compound, space group, system, functional, remark, highest Γ-point phonon frequency [cm-1], experimental value
Sr-Zr-Pt-Zn compound SrZrPt2Zn2, P-3m1, -, PET-OMAD-S (machine-learned potential), without LO-TO splitting, 212, -
CsSnF2Br, Cm, -, PBEsol+D3(BJ), without LO-TO splitting, 380, -
Sr3PbO4 (strontium lead oxide), Pm-3m, -, SevenNet-0 (machine-learned potential), without LO-TO splitting, 244, -
tungsten disulphide (WS2), P6_3mc, on the lattice of SnS2, rVV10, without LO-TO splitting, 305, "WS2 (P63/mmc): highest zone-centre phonon 438 cm⁻¹ (at 300 K, by infrared reflectance, on a pressed pellet)"
KLaCs2I6 (potassium lanthanum cesium iodide), R3, -, PET-OMAD-S+D3(BJ) (machine-learned potential), doubtful: it relaxed to a cell whose proportions differ from the given one's by over 8%; without LO-TO splitting, 150, -
Ti-Cd compound Ti4Cd3, P6/mmm, -, DFT (PBEsol), without LO-TO splitting, 270, -
LaBiTiAlO6, R3, -, DFT (PBEsol), without LO-TO splitting, 699, -
SrCdAsI, R-3m, -2% biaxial strain in the (0001) plane, PET-OMat-S+D3(BJ) (machine-learned potential), without LO-TO splitting, 183, -